{"compound": "quartz-type beryllium difluoride", "space_group": "P3₁21, no. 152", "method": "GGA-PBEsol", "ε_∞ (isotropic average)": 1.799, "orientationally averaged refractive index in the long-wavelength limit": 1.341, "double refraction (n_e − n_o)": 0.003, "experimental value": "BeF2 (phase not stated): refractive index 1.328 (at 589 nm)"}
{"compound": "beta-trisilicon tetranitride", "system": "relaxed from P63/m", "method": "PBE+D3", "ε_∞ (isotropic average)": 4.269, "experimental value": "electronic permittivity 4"}
{"compound": "ScCu₂InO₄", "space_group": "C2/m, no. 12", "method": "GGA-PBEsol", "remark": "doubtful", "ε_∞ (isotropic average)": 5.711, "orientationally averaged refractive index in the long-wavelength limit": 2.390}
{"compound": "CdHgZn2S4", "space_group": "P3m1", "method": "r²SCAN", "remark": "doubtful", "ε_∞ (isotropic average)": 6.141, "orientationally averaged refractive index in the long-wavelength limit": 2.478}
{"compound": "antimony(III) sulfide (Sb₂S₃)", "space_group": "C2/m, no. 12", "system": "+1.5% biaxial strain parallel to (001)", "method": "PBE+D3(BJ)", "remark": "doubtful", "ε_∞ (isotropic average)": 13.56, "orientationally averaged refractive index in the long-wavelength limit": 3.683, "experimental value": "unstrained Sb2S3 (Pnma): refractive index 3.308 (at 1550 nm, crystalline state, ellipsometry); unstrained Sb2S3 (orthorhombic, Pnma): electronic permittivity 7.2 (in the basal plane)"}
{"compound": "RbTlBr₄", "space_group": "P2₁/c, no. 14", "method": "GGA-PBEsol", "remark": "doubtful", "ε_∞ (isotropic average)": 4.855, "orientationally averaged refractive index in the long-wavelength limit": 2.203}
{"compound": "PbBr2", "space_group": "P42/mnm", "method": "GGA-PBEsol", "ε_∞ (isotropic average)": 5.206, "orientationally averaged refractive index in the long-wavelength limit": 2.282, "experimental value": "PbBr2 (Pnma): refractive index 2.53 (white light)"}
{"compound": "3C-carborundum", "space_group": "F4̄3m, no. 216", "method": "r²SCAN", "ε_∞ (isotropic average)": 6.522, "orientationally averaged refractive index in the long-wavelength limit": 2.554, "double refraction (n_e − n_o)": 0.000, "experimental value": "electronic permittivity 6.52 (3C), refractive index 2.55 (300 K); SiC (hexagonal (synthetic moissanite), P63mc): size of the birefringence 0.043 (single crystal, at 589 nm)"}
{"compound": "SrPbCl₄", "space_group": "R3̄m, no. 166", "system": "+4.5% strain along the [112̄0] axis, no transverse cell relaxation", "method": "GGA-PBE", "ε_∞ (isotropic average)": 3.602, "orientationally averaged refractive index in the long-wavelength limit": 1.898}
{"compound": "Cs2NaLuCl6", "space_group": "Fm-3m", "system": "on the lattice of Cs2NaLaCl6", "method": "GGA-PBE", "ε_∞ (isotropic average)": 2.572, "orientationally averaged refractive index in the long-wavelength limit": 1.604, "double refraction (n_e − n_o)": 0.000}
{"compound": "lanthanum yttriate (LaYO₃)", "space_group": "P3m1, no. 156", "method": "LDA", "ε_∞ (isotropic average)": 4.649, "orientationally averaged refractive index in the long-wavelength limit": 2.156, "double refraction (n_e − n_o)": -0.044}
{"compound": "vacancy-ordered double perovskite rubidium hexabromostannate(IV)", "system": "-1.5% biaxial strain parallel to (110)", "method": "GGA-PBEsol", "remark": "doubtful", "ε_∞ (isotropic average)": 3.729, "orientationally averaged refractive index in the long-wavelength limit": 1.931}
{"compound": "Ba₂ScTaO₆", "space_group": "Pmm2, no. 25", "system": "-1% biaxial strain parallel to (010)", "method": "GGA-PBEsol", "remark": "doubtful", "ε_∞ (isotropic average)": 5.169, "orientationally averaged refractive index in the long-wavelength limit": 2.273}
{"compound": "Na₃OCl", "space_group": "Pm3̄m, no. 221", "method": "GGA-PBE", "ε_∞ (isotropic average)": 2.880, "orientationally averaged refractive index in the long-wavelength limit": 1.697, "double refraction (n_e − n_o)": 0.000}
{"compound": "lithium hexafluorohafnate (Li₂HfF₆)", "space_group": "P3̄1m, no. 162", "method": "GGA-PBEsol", "ε_∞ (isotropic average)": 2.272, "orientationally averaged refractive index in the long-wavelength limit": 1.507, "double refraction (n_e − n_o)": 0.009}
{"compound": "Ga₂Al₃As₅", "space_group": "I4̄m2, no. 119", "system": "+0.8% biaxial strain parallel to (001)", "method": "GGA-PBE", "remark": "doubtful", "ε_∞ (isotropic average)": 11.63, "orientationally averaged refractive index in the long-wavelength limit": 3.410}
{"compound": "Mg2ZnO3", "space_group": "P-3m1", "method": "GGA-PBE", "ε_∞ (isotropic average)": 3.726, "orientationally averaged refractive index in the long-wavelength limit": 1.930, "double refraction (n_e − n_o)": -0.018}
{"compound": "SnSiO4", "space_group": "Cmmm", "system": "+1.6% biaxial strain in the (100) plane", "method": "r²SCAN+D3(BJ)", "ε_∞ (isotropic average)": 3.970}
{"compound": "NbCoSn half-Heusler", "system": "+0.75% biaxial strain parallel to (001)", "method": "GGA-PBEsol", "remark": "doubtful", "ε_∞ (isotropic average)": 24.20, "orientationally averaged refractive index in the long-wavelength limit": 4.920}
{"compound": "rhombohedral barium titanium oxide", "method": "LDA", "ε_∞ (isotropic average)": 6.271, "orientationally averaged refractive index in the long-wavelength limit": 2.504, "experimental value": "BaTiO3 (perovskite, P4mm): refractive index 2.4; BaTiO3 (tetragonal perovskite, P4mm): electronic permittivity 5.3 (single crystal, ellipsometry)"}
{"compound": "cubic barium zirconium oxide", "space_group": "Pm3̄m, no. 221", "system": "uniaxial [111] strain of +1.6%", "method": "GGA-PBEsol", "ε_∞ (isotropic average)": 4.920, "experimental value": "unstrained BaZrO3 (Pm-3m): electronic permittivity 4"}
{"compound": "wurtzite zinc telluride", "space_group": "P6₃mc, no. 186", "method": "GGA-PBE", "remark": "doubtful", "ε_∞ (isotropic average)": 8.767, "experimental value": "ZnTe (F-43m): electronic permittivity 7.28"}
{"compound": "cubic strontium titanium oxide", "method": "LDA", "ε_∞ (isotropic average)": 6.367, "experimental value": "electronic permittivity 6.1 (from refractive index squared)"}
{"compound": "zinc-blende AlP", "space_group": "F-43m", "system": "+1% biaxial strain in the (111) plane", "method": "GGA-PBE", "ε_∞ (isotropic average)": 8.160, "orientationally averaged refractive index in the long-wavelength limit": 2.857, "double refraction (n_e − n_o)": -0.018, "experimental value": "unstrained AlP (F-43m): refractive index 3.03 (near band-gap wavelength); unstrained AlP (zinc-blende, F-43m): electronic permittivity 7.5"}